First-principles data

Formula	Symmetry	Case	Theory	Remark	Highest optical phonon frequency at Γ [cm^-1]	measured
orthorhombic Rh<sub>5</sub>Sb<sub>3</sub>	Cmmm	-	PBEsol	without LO-TO splitting	245	-
rhombohedral SrLa<sub>2</sub>HfO<sub>6</sub>	R3	-	HSE06	without LO-TO splitting	637	-
cubic Co<sub>3</sub>Si	Pm-3m	(111) in-plane biaxial strain of +1.5%	HISS	without LO-TO splitting	313	-
orthorhombic SnGe	Pmna	+2% [010] uniaxial strain, lateral dimensions fixed	GFN1-xTB (tight binding)	without LO-TO splitting	217	-
tetragonal MgAlGaSnAs<sub>4</sub>	I-4	under an applied pressure of 3 GPa	r2SCAN	without LO-TO splitting	353	-
tetragonal P<sub>3</sub>S<sub>3</sub>O<sub>2</sub>	I4/mmm	-	MACE-MPA-0+D3(BJ) (machine-learned potential)	without LO-TO splitting	571	-
LiInTe2	P-3m1	-	PET-OMat-S (machine-learned potential)	without LO-TO splitting	217	-
fergusonite LaNbO4	C2/c	-	PBEsol	without LO-TO splitting	783	highest zone-centre phonon 803 cm⁻¹ (at room temperature, by Raman spectroscopy, on a polycrystal)
orthorhombic YNiB<sub>2</sub>	Amm2	under an applied pressure of 2 GPa	r2SCAN	without LO-TO splitting	1033	-
tetragonal Cd<sub>2</sub>OTe	I-42d	(001) in-plane biaxial strain of +3%, no out-of-plane cell relaxation	PBEsol	without LO-TO splitting	360	-
trigonal Ge<sub>5</sub>SnS<sub>5</sub>Te	P3m1	-	r²SCAN+rVV10	doubtful: it relaxed to a cell whose proportions differ from the given one's by over 8%; without LO-TO splitting	344	-
K2TlAsI6	R3	-	SevenNet-l3i5 (machine-learned potential)	without LO-TO splitting	126	-